- CsSc$_{18}$As$_{12}$Te$_{9}$ (P$\bar{6}$2m): r2SCAN+rVV10 magnetic moment 0.00 Bohr magnetons per atom
- CsNaCa$_{2}$Re$_{2}$O$_{10}$(001) (P4/nmm): r2SCAN valence band maximum below the vacuum level 4.59 eV
- Co3FeNb2O9 (P-3): r2SCAN+rVV10 shear modulus 48 GPa, E-modulus 132 GPa
- Pa3HfCu2Au6 (P6/mmm): r2SCAN (remark: the magnetic order is undecided) magnetic moment 0.27 Bohr magnetons per atom
- Pd$_{2}$HgAl (P4/mmm): r2SCAN volumetric mass density 11.51 g cm⁻³, formation energy with respect to competing phases 10 meV/atom, cohesion energy 3.68 eV atom⁻¹, D(E$_{F}$) 0.36 per eV per atom
- AuTi$_{15}$O$_{32}$ (P$\bar{1}$): r2SCAN (remark: the magnetic order is undecided) magnetic moment 0.02 Bohr magnetons per atom
- Hf$_{2}$Al$_{4}$C$_{5}$ (R$\bar{3}$m): r2SCAN formation energy per atom -0.53 eV atom⁻¹
- Gd2ZrO5 (Cmcm), (110) surface: band alignment (HSE06, as a correction to r2SCAN) (remark: about 0.5 eV more on a face of like energy) CBO with respect to cubic SiC (HSE06) 3.21 eV
- Mg$_{2}$Al$_{2}$Te$_{2}$SeS$_{2}$ (P$\bar{3}$m1): HSE06 theoretical smallest direct band-gap energy E$_{g}$,dir 3.25 eV
- Rb$_{3}$TaSe$_{4}$ (Pmn2$_{1}$): r2SCAN+rVV10 B$_{0}$ 15 GPa
- Yb$_{6}$Cu$_{22}$Zn (Immm): r2SCAN B$_{0}$ 95 GPa
- In$_{2}$SbTe (P4/mmm): r2SCAN+rVV10 formation energy per atom -0.25 eV atom⁻¹
- Ru4AlSi3 (P4/mmm): r2SCAN magnetic moment 0.00 Bohr magnetons per atom
- Pt$_{2}$In$_{3}$Sn (Pn$\bar{3}$m): r2SCAN volumetric mass density 10.79 g cm⁻³, formation energy with respect to competing phases 0 meV/atom, cohesion energy 4.22 eV atom⁻¹, D(E$_{F}$) 0.32 per eV per atom
- Os$_{3}$Ga$_{2}$Ge$_{3}$ (P$\bar{4}$n2): r2SCAN volume per atom 15.0 Å³ per atom
- NaSr$_{3}$GaSb$_{2}$Te$_{2}$ (P2$_{1}$/c): r2SCAN+rVV10 volume per atom 33.4 Å³ per atom
- Ra$_{3}$BaSrO(O$_{2}$)$_{4}$ (P4/nmm): r2SCAN magnetic moment 0.00 Bohr magnetons per atom
- Zr$_{5}$Ge$_{4}$ (Cmce), copper dissolved at low concentration: r2SCAN Cu solution energy E$_{sol}$ 1.24 eV, solution enthalpy ΔH$_{sol}$ of Cu at the solid solubility limit 1.40 eV, ΔV$_{rel}$(Cu) -1.1 Å³, ΔH$_{sol}$(saturation) − ΔH$_{sol}$(elemental reference) 0.16 eV
- ZnSc2Se4 (P63mc): HSE06 theoretical smallest direct band-gap energy E$_{g}$,dir 1.49 eV, theoretical E$_{g}$ (with SOC) 1.34 eV [lab value: ZnSc2Se4 (Fd-3m): band gap 1.33 eV (powder, band-to-band photoluminescence peak), band gap 1.35 eV (powder, diffuse reflectance)]
- Y$_{2}$CoAl (P6$_{3}$/mmc): r2SCAN formation energy per atom -0.16 eV atom⁻¹
- YAsO$_{4}$ (yttrium orthoarsenate) (P4/nbm): a search for surface states (r2SCAN) theoretical in-gap extent of unoccupied surface states below the bulk CBM 0.00 eV, theoretical extension of filled surface states into the gap from the valence band edge 0.00 eV, theoretical portion of the bandgap spanned by surface states 0.00 eV
- Zr$_{2}$AlN(10$\bar{1}$0) (P6$_{3}$/mmc): r2SCAN WF 3.65 eV
- TaSbO4 (Pna21): r2SCAN r2SCAN high-frequency relative permittivity 5.32
- K$_{2}$Au(11$\bar{2}$0) (P6$_{3}$/mmc): r2SCAN+rVV10 γ$_{surf}$ 0.12 J/m^2
- (N$_{2}$O)(CF$_{4}$)$_{2}$(PF$_{5}$)$_{5}$ (R3m): r2SCAN+rVV10 magnetic moment 0.00 Bohr magnetons per atom
- Ca4TiGe3O12 (R-3): HSE06 theoretical band gap 5.32 eV
- ThPtSi (I4$_{1}$md): r2SCAN magnetic moment 0.00 Bohr magnetons per atom
- Mg$_{2}$NiRhAs$_{2}$ (P$\bar{4}$m2), neutral magnesium vacancy (V$_\text{Mg}$): r2SCAN ΔM$_{tot}$ per vacancy 0.00 μB
- GeSe (germanium(II) selenide) (Cc), (001) slab: r2SCAN+rVV10 γ$_{surf}$ 0.22 J/m^2
- Li$_{24}$NiZn$_{7}$P$_{4}$ (P3m1): PBEsol formation energy per atom -0.37 eV atom⁻¹
- CsW$_{3}$Te$_{3}$(10$\bar{1}$0) (P6$_{3}$/m): r2SCAN (remark: on (10−10), next to Cs, Te and W) r2SCAN activation energy for H$_{2}$ dissociation from the gas phase 2.08 eV, ΔE‡_diss(H$_{2}$*, r²SCAN) 2.14 eV, transition-state (TS) energy for H$_{2}$ splitting at the r2SCAN level 2.08 eV, H$_{2}$ dissociated-state energy with the fragments next to each other (r2SCAN meta-GGA) 1.94 eV
- VRu$_{2}$Os$_{3}$(11$\bar{2}$0) (P$\bar{6}$2m): r2SCAN γ$_{surf}$ 3.01 J/m^2